rev-vdW-DF2 predicts that AlHfAu2 (No. 225) has an atomic volume of 18 Å3/atom.
BLYP predicts that Tl2TeI6 (No. 14) (remark: it relaxed far from the starting structure) has an atomic volume of 59 Å3/atom. As measured, it has a volume of 40.12 Å³/atom (diffraction).
vdW-DF-cx gives TlSe-type TlS an atomic volume of 25 Å3/atom. When TlS (I4/mcm) is measured, the volume is 25.76 Å³/atom (diffraction).
rVV10 predicts that AuLaSb2 (No. 129) has an atomic volume of 27 Å3/atom. When it is measured, the volume is 25.66 Å³/atom (diffraction).
DFT (r2SCAN) gives monoclinic Al2SrO4 an atomic volume of 14 Å3/atom. Experiment gives it a volume of 13.71 Å³/atom (diffraction).
MACE-MPA-0 (a learned potential that was trained on PBE), at its own relaxed structure and not DFT's gives LBO (LiB3O5) an atomic volume of 9 Å3/atom. Experimentally, it has a volume of 9.06 Å³/atom (298 K, diffraction).
PBE0 gives InCsTe2 (No. 15) an atomic volume of 45 Å3/atom. When InCsTe2 (C2/c) is measured, the volume is 42.56 Å³/atom (293 K, diffraction).
r²SCAN+rVV10 gives InI (No. 63) an atomic volume of 36 Å3/atom. Experimentally, it has a volume of 37.20 Å³/atom (diffraction).